DFT results

## HfTa3Sn4 [No. 69]
r²SCAN results
cell volume per atom: 20.8 A^3/atom

## CuGa3O6 [P2/m]
r²SCAN results
cell volume per atom: 10.4 A^3/atom

## Ag3RuS8 [R-3]
r²SCAN+rVV10 results
cell volume per atom: 18.0 A^3/atom

## Ba3ZnP3 [No. 64], NSP calculation
r²SCAN results
cell volume per atom: 30.6 A^3/atom

## YZrAsS5 [No. 2]
r²SCAN+rVV10 results
cell volume per atom: 24.1 A^3/atom

## BiAlSe2F4 [P21]
r²SCAN+rVV10 results
cell volume per atom: 17.4 A^3/atom

## MnAl2 [No. 139]
r²SCAN results
cell volume per atom: 14.1 A^3/atom

## BaLaO2 [No. 166]
r²SCAN results
cell volume per atom: 18.9 A^3/atom

## As2Te3 [No. 14]
r²SCAN+D4 results
cell volume per atom: 31.4 A^3/atom
measured: As2Te3 (C2/m): volume = 28.25 Å³/atom (diffraction)

## Ti2GeWN6 [No. 7]
r²SCAN results
cell volume per atom: 12.4 A^3/atom

## TiVCl4 [P2/c]
r²SCAN+rVV10 results
cell volume per atom: 21.4 A^3/atom

## Ti2NbAl2 [No. 62]
r²SCAN results
cell volume per atom: 16.5 A^3/atom

## ScCr3As3 [No. 129]
r²SCAN+rVV10 results
cell volume per atom: 18.1 A^3/atom

## CuMgMo2N3 [No. 6]
r²SCAN results
cell volume per atom: 10.2 A^3/atom

## BiRuF7 [No. 4]
r²SCAN+rVV10 results
cell volume per atom: 14.5 A^3/atom

## In [No. 64]
r²SCAN results
cell volume per atom: 28.9 A^3/atom
measured: In (I4/mmm): volume = 26.02 Å³/atom (diffraction)

## Co2In2ZrTeO10 [No. 4]
r²SCAN+U+rVV10 results
cell volume per atom: 11.6 A^3/atom

## V2Mo2C3 [No. 12]
r²SCAN results
cell volume per atom: 10.6 A^3/atom

## VRu2Ir [No. 63]
r²SCAN results
cell volume per atom: 13.6 A^3/atom

## BeGaSiP3 [P31]
r²SCAN+rVV10 results
cell volume per atom: 17.7 A^3/atom

## MnAlSi2 [No. 63]
r²SCAN results
cell volume per atom: 15.2 A^3/atom

## TiSbS3 [No. 62], NSP calculation
optB86b-vdW results
cell volume per atom: 20.6 A^3/atom

## Hg2CdO2 [No. 166]
r²SCAN results
cell volume per atom: 18.8 A^3/atom

## Mg5SiP2 [No. 15]
r²SCAN+rVV10 results
cell volume per atom: 21.5 A^3/atom

## MgMn2Rh2P4 [No. 11]
r²SCAN+rVV10 results
cell volume per atom: 15.1 A^3/atom

## Ir2PdGe [No. 11]
r²SCAN results
cell volume per atom: 15.1 A^3/atom

## BaCo2NbN3 [No. 11]
r²SCAN results
cell volume per atom: 14.0 A^3/atom

## Sr4Mn2NCl9 [No. 113]
r²SCAN+U+rVV10 results
cell volume per atom: 25.5 A^3/atom

## Sc4Si3 [No. 15]
r²SCAN results
cell volume per atom: 19.1 A^3/atom

## K3AgTe2 [No. 72]
r²SCAN results
cell volume per atom: 43.0 A^3/atom

## GaSnSbSe5 [No. 156]
r²SCAN+rVV10 results
cell volume per atom: 26.4 A^3/atom

## In2Ge [P-3m1]
PBEsol results
cell volume per atom: 25.8 A^3/atom